Calculated properties

## barium tetragermanate [P321, No. 150], (11-20) in-plane biaxial strain of -1.6%
HSE06 results
calculated smallest direct gap: 5.279 eV

## Sc3Si [Pm-3m, No. 221]
mBEEF results
density of states within about 0.4 eV of the Fermi level: 1.434 states/eV per atom

## BaPdZn3 [Pm-3m]
HSEsol results
density of states within about 0.2 eV of the Fermi level: 0.334 states/eV per atom

## ILiNi2O6 [R3, No. 146]
HSE06 results
volume: 11 Å³ per atom

## CrHfIr6 [P4/mmm, No. 123]
LDA results
elastic constant C13: 253.2 GPa
elastic constant C33: 547.3 GPa
elastic constant C44: 267.8 GPa
largest spin moment on one atom: 0.444 μB
orbital moment of the most magnetic element: 0.009 μB
Poisson's ratio (Hill average): 0.250

## ordered MgSe0.125Te0.875 [Fmm2, No. 42]
MACE-MPA-0 (machine-learned potential) results
shear modulus (Hill average): 12.76 GPa
Young's modulus (Hill average): 34.43 GPa
Poisson's ratio (Hill average): 0.348
longitudinal speed of sound in a polycrystal: 3.878 km/s
transverse speed of sound in a polycrystal: 1.870 km/s
elastic Debye temperature: 194.8 K

## Pb3Zn2Te5 [R-3m], on the lattice of Pb3Cd2Te5
PBEsol results
calculated band gap: 0.0 eV

## tetragonal BaTiO3 [P4mm]
LDA+U results
remark: doubtful
volume: 12 Å³ per atom
experiment: volume 12.86 Å³/atom (diffraction)

## S5SnTeW2 [Cm, No. 8]
PET-MAD-S 1.6+D3(BJ) (machine-learned potential) results
remark: doubtful: it relaxed to a cell whose proportions differ from the given one's by over 8%; without LO-TO splitting
top optical phonon: 420 cm⁻¹

## Ba2CdO6U [Fm-3m, No. 225]
HSE06 results
calculated smallest direct gap: 3.661 eV

## chalcopyrite zinc silicon arsenide, (110) in-plane biaxial strain of -1.2%
PET-OMat-S+D3(BJ) (machine-learned potential) results
volume: 21 Å³ per atom

## double perovskite Ba2MnO6Re
PBE+U results
energy of formation: -2.7 eV per atom

## CoNb6 [I4/mmm, No. 139], -0.75% uniaxial strain parallel to [001]
r2SCAN results
mean transverse strain: 0.234 %

## AgCuF8Ti [P3m1, No. 156], under 12 GPa pressure
PBEsol results
remark: doubtful
volume: 12 Å³ per atom

## Cd2MgS2Se [I4mm, No. 107]
r2SCAN results
volume: 20 Å³ per atom

## Hf3O8Sn [P-4m2, No. 115]
SevenNet-l3i5 (machine-learned potential) results
volume: 12 Å³ per atom

## Pt3V [Pm-3m, No. 221]
PBEsol+SOC results
density of states within about 0.2 eV of the Fermi level: 1.059 states/eV per atom
largest spin moment on one atom: 1.370 μB
largest orbital moment on one atom, in size: 0.033 μB
experiment: Pt3V (phase not stated): ordered moment 1 μB (for V, 1.7 K, atomically ordered)

## BiO6Pb2Sc [R-3, No. 148], +1.5% strain along [0001], no Poisson relaxation
optPBE-vdW results
hole mass (harmonic mean over directions): 1.688 m_e

## PuIn2 [Cmmm], +2.25% biaxial strain in the (100) plane
PBEsol results
remark: not the ground state
density of states within about 0.4 eV of the Fermi level: 2.556 states/eV per atom
largest spin moment on one atom: 5.240 μB
energy relative to the unstrained cell: 6.839 meV/atom
mean in-plane stress, positive in tension: 1.890 GPa

## CrRu2Ir6 [C2/m], -0.8% biaxial strain in the (001) plane
MACE-MPA-0 (machine-learned potential) results
volume: 14 Å³ per atom

## Ba2ScO4 [I4/mmm]
TM results
volume: 17 Å³ per atom

## Ca4As2HBr [R3m], R3m order with 30% unlike pairs
PBEsol results
remark: doubtful: the cell's symmetry or starting geometry may have kept it from a lower structure
energy of formation: -1.1 eV per atom

## GeHfO3 [Pm-3m]
TM results
calculated band gap: 1.5 eV

## Pt4In3Ga [I4/mmm]
r2SCAN results
volume: 17 Å³ per atom

## CsGeTaS5 [P-1], at 1 GPa
PBEsol results
volume: 24 Å³ per atom

## FePt2Zn [Pmmm], spins parallel
HSE06 results
calculated band gap: 0.0 eV

## S5TaTeZr2 [Cm, No. 8], (001) in-plane biaxial strain of +0.5%
HSE06+D3(BJ) results
volume: 22 Å³ per atom

## Au3Ag4Cu2Bi3 [P3m1]
PBEsol results
remark: doubtful
density of states within about 0.4 eV of the Fermi level: 0.308 states/eV per atom

## MnCu3Te4 [P-43m]
LDA results
lowest optical phonon at the zone centre (negative if imaginary): 58.87 cm⁻¹

## ZnV2Se4 [C2/m]
r2SCAN results
density: 6.177 g/cm³
mean distance to the nearest neighbour: 2.502 Å
lattice constant a: 13.71 Å
lattice constant b: 3.451 Å
lattice constant c: 6.124 Å
β of the conventional cell: 116.3 °

## Ge2Ni6Si [P-62m, No. 189]
PBEsol results
bulk modulus: 190 GPa

## Cd2Mg3O6Zn [P3m1, No. 156]
PBEsol results
elastic constant C33: 173.1 GPa
elastic constant C44: 24.08 GPa
Poisson's ratio (Hill average): 0.383
longitudinal speed of sound in a polycrystal: 5.664 km/s
transverse speed of sound in a polycrystal: 2.471 km/s
elastic Debye temperature: 350.9 K